zinc-blende HgTe by r2SCANh => V/N 35.1 Å^3/atom [experiment: volume 33.85 Å³/atom (diffraction)]
orthorhombic CdSb (space group Pbca, no. 61) by B3LYP => V/N 31.4 Å^3/atom [experiment: volume 28.46 Å³/atom (diffraction)]
diopside (CaMgSi2O6) (space group C2/c, no. 15) by BEEF-vdW => V/N 11.4 Å^3/atom [experiment: volume 10.98 Å³/atom (diffraction)]
TlSe-type TlInSe2 by vdW-DF3-opt2 => V/N 27.9 Å^3/atom [experiment: volume 27.77 Å³/atom (diffraction)]
orthorhombic BeSiN2 by r²SCAN => V/N 8.3 Å^3/atom [experiment: volume 8.36 Å³/atom (diffraction)]
kesterite Cu2ZnGeSe4 by AM05 => V/N 21.6 Å^3/atom [experiment: Cu2ZnGeSe4 (I-42m): volume 21.73 Å³/atom (diffraction)]
alpha-CoI2 (space group P-3m1) by HSE06+D3 (remark: D3 may have made this false) => V/N 29.6 Å^3/atom
rock-salt CaTe (space group Fm-3m, no. 225), geometry from r2SCAN plus rVV10 nonlocal correlation by AFQMC (remark: in a supercell of 8 atoms, carried to the infinite crystal by the RPA) => V/N 32.4 Å^3/atom [experiment: volume 31.93 Å³/atom (diffraction)]
lawrencite (FeCl2) (space group R-3m, no. 166) by PBE+U => V/N 26.1 Å^3/atom [experiment: volume 21.91 Å³/atom (diffraction)]
Ba6SbB3S12 (space group P21/c) by SCAN => V/N 25.9 Å^3/atom [experiment: volume 25.59 Å³/atom (293 K, diffraction)]
orthorhombic LuNi (space group Pnma, no. 62) by r2SCAN+D3 => V/N 18.1 Å^3/atom
rhombohedral RbTbSe2 (space group R-3m, no. 166) by PBE+D3 => V/N 30.1 Å^3/atom [experiment: volume 30.37 Å³/atom (153 K, diffraction)]
enargite-type Cu3PS4 by r²SCAN => V/N 17.2 Å^3/atom [experiment: volume 17.52 Å³/atom (diffraction)]
B2 FeAl by PET-OMATPES (a learned potential that was trained on r2SCAN), at its own relaxed structure and not DFT's => V/N 11.5 Å^3/atom [experiment: volume 12.32 Å³/atom (diffraction)]
cubic CaZrO3 (space group Pm-3m, no. 221) by RPBE => V/N 14.5 Å^3/atom [experiment: volume 12.99 Å³/atom (diffraction)]
rhombohedral NaYbS2 (space group R-3m, no. 166) by r²SCAN => V/N 22.0 Å^3/atom [experiment: volume 21.68 Å³/atom (293 K, diffraction)]
rock-salt MgO by RPBE => V/N 9.9 Å^3/atom [experiment: volume 9.35 Å³/atom (300 K, diffraction)]
orthorhombic KTiO(AsO4) (space group Pna21, no. 33) by HSE06 => V/N 14.6 Å^3/atom [experiment: volume 14.43 Å³/atom (293 K, diffraction)]
orthorhombic Bi2ZnB2O7 (space group Pba2, no. 32) by r²SCAN => V/N 12.2 Å^3/atom [experiment: volume 12.13 Å³/atom (293 K, diffraction)]
triclinic Ba6Al4(B6O13)(B6O14)(BO3)2 (space group P-1, no. 2) by vdW-DF-cx => V/N 12.5 Å^3/atom [experiment: volume 12.44 Å³/atom (290 K, diffraction)]
Rb2ZrF6 (space group P-3m1) by vdW-DF2 => V/N 18.2 Å^3/atom [experiment: volume 17.60 Å³/atom (diffraction)]
Cs2SO4 (space group Pnma) by PBE+D3 => V/N 20.5 Å^3/atom [experiment: volume 20.13 Å³/atom (diffraction)]
defect chalcopyrite HgGa2S4 by r2SCAN-L => V/N 23.1 Å^3/atom [experiment: volume 22.21 Å³/atom (diffraction)]
LaOBr (space group P4/nmm) by optB88-vdW => V/N 21.5 Å^3/atom [experiment: volume 21.07 Å³/atom (diffraction)]